First-principles data

When NaLiTa₂O₆ (space group R3, No. 146) is calculated with LDA, the calculated band gap Eg is 3.3 eV. When a sheet of ordered SnS₁.₅Se₀.₅ (space group Cm, No. 8) (layer count 3) is calculated with HSE06@PBE, the calculated band gap Eg is 1.6 eV. We ran PBEsol on Hg₄S₂SeTe(010) surface (space group Cm, No. 8) (slab thickness = 10.8 Å) and found that its calculated band gap Eg is 0.4 eV. When Sc4InN5 (space group C2/m) is calculated with HSEsol, the calculated band gap Eg is 1.7 eV. When Li₂TaNbO₆ (space group R3, No. 146) is calculated with PBEsol, the calculated band gap Eg is 3.5 eV. When the (010) surface plane of diaspore (HAlO₂) (slab thickness = 5.7 Å) is calculated with PBE, the calculated band gap Eg is 4.4 eV. We ran HSE06 on CdRh₂O₄ (space group Fd-3m, No. 227) and found that its calculated band gap Eg is 2.9 eV. When zinc blende Si₀.₅Ge₀.₅(110) surface (9.8 Å thick hydrogen-passivated film) is calculated with PBE, the calculated band gap Eg is 1.1 eV. Measurements on Si0.5Ge0.5 (alloy, amorphous) find an optical gap of 1.45 eV (film, hydrogenated a-Si,Ge:H, about 50 at.% Ge, glow discharge, Tauc plot). When ordered Sn₀.₅Si₀.₅O₂(100) surface (space group Pmn2₁, No. 31) (slab thickness = 4.5 Å) is calculated with PBE (remark: doubtful: the gap is so narrow that the bands may be crossed or inverted), the calculated band gap Eg is 0.0 eV. We ran HSE06 on YScInN₃ (space group Pmmm, No. 47) and found that its calculated band gap Eg is 1.8 eV. We ran HSE06@PBE on the (11-20) surface of CdZnSe2 (space group R3m) (6.2 Å film) and found that its calculated band gap Eg is 2.6 eV. In the lab, bulk CdZnSe2 (alloy, F-43m) shows a band gap of 2.1 eV (experimental value quoted from Adachi's 2009 compilation). We ran PBE on a (10-10) film of ScCuSi (about 11 Å thick (on the ordered crystal's own axes)) and found that its calculated band gap Eg is 0.0 eV. We ran WC on Cu₂TlS₂(101) surface (space group I4/mmm, No. 139) (slab thickness = 10.7 Å) and found that its calculated band gap Eg is 0.0 eV. We ran HSE03 on YNbO₄ (space group P2₁, No. 4) and found that its calculated band gap Eg is 3.8 eV. Measurements on YNbO4 (C2/c) find an optical gap of 4.3 eV (luminescence excitation spectrum). When the (110) surface of B2 MgAu (space group Pm-3m) (4.7 Å film) is calculated with PBEsol, the calculated band gap Eg is 0.0 eV. We ran HSE06@PBE on a sheet of Sn₂PtS₃Se₃ (space group Cm, No. 8) (layer count 2) and found that its calculated band gap Eg is 1.6 eV.